Calculated properties

Compound	Symmetry	System	Method	Remark	Result	observed
ZFO	No. 160	-	r²SCAN+U	-	atomic volume 11 A^3/atom	ZnFe2O4 (Fd-3m): volume = 10.74 Å³/atom (diffraction)
BrNSi	No. 29	start: r²SCAN	G₀W₀@r²SCAN	-	minimum direct gap from r²SCAN-based G₀W₀ 7.16 eV; direct QP gap minus fundamental QP gap (G_0W_0 from r2SCAN) 0.00 eV	-
Hf3O8Rb4	No. 166	-	DFT (r2SCAN)	-	formation enthalpy -2.7 eV atom⁻¹	-
CrMg2N3	No. 36	-	DFT (r2SCAN)	-	maximum on-site magnetic moment 0.90 Bohr magnetons; magnetic polarization J 0.17 T; energy advantage of parallel spin alignment over the best alternative arrangement 4 meV per magnetic atom	-
GeKSe4Sm	No. 4	-	hybrid DFT (HSE06)	4f levels left out	calculated energy gap 2.6 eV	band gap = 2.2 eV
BeMnPt2	No. 139	-	DFT (r2SCAN)	-	formation enthalpy -0.6 eV atom⁻¹	-
As2Ba2Mn2O	No. 12	-	DFT (r2SCAN)	-	atomic volume 23 A^3/atom	-
Cl6NaRb2Tl	No. 225	-	r²SCAN+rVV10	-	atomic volume 29 A^3/atom	-
tetragonal Heusler FeRh2Sb	-	-	DFT (r2SCAN)	-	maximum on-site magnetic moment 3.21 Bohr magnetons; magnetic polarization J 0.70 T; abs((N_↑ − N_↓)/(N_↑ + N_↓)) at E_F 36 %; energy advantage of parallel spin alignment over the best alternative arrangement 41 meV per magnetic atom	FeRh2Sb (phase not stated): saturation moment per atom = 0.7 μB (77 K, in 7 kOe)
MnN3Sm2	No. 71	-	DFT (PBE)	-	mass density 8.03 g/cc; formation energy ΔE_cp relative to the most competing phases -36 meV per atom; D(E_F) 0.48 per eV per atom	-
lithium metaarsenite	No. 15	-	DFT (r2SCAN)	-	magnetic moment 0.0 μB per atom	-
Cu3Au2O6	C2	-	DFT (r2SCAN)	-	formation enthalpy -0.5 eV atom⁻¹	-
gadolinium(II) chloride	No. 194	-	r²SCAN+rVV10	-	magnetic moment 0.0 μB per atom	-
Fe3GaSe6	No. 173	-	DFT (r2SCAN)	-	magnetic moment 0.0 μB per atom	-
AcC9	No. 164	-	r²SCAN+rVV10	-	mass density 5.14 g/cc; E_coh 7.41 eV atom⁻¹; D(E_F) 0.20 per eV per atom	-
antiferrodistortive strontium titanium oxide	-	-	DFT (PBE)	-	mass density 5.00 g/cc; formation energy ΔE_cp relative to the most competing phases -27 meV per atom; E_coh 6.39 eV atom⁻¹	SrTiO3 (perovskite, Pm-3m): density = 5.12 g/cm³ (from unit-cell volume)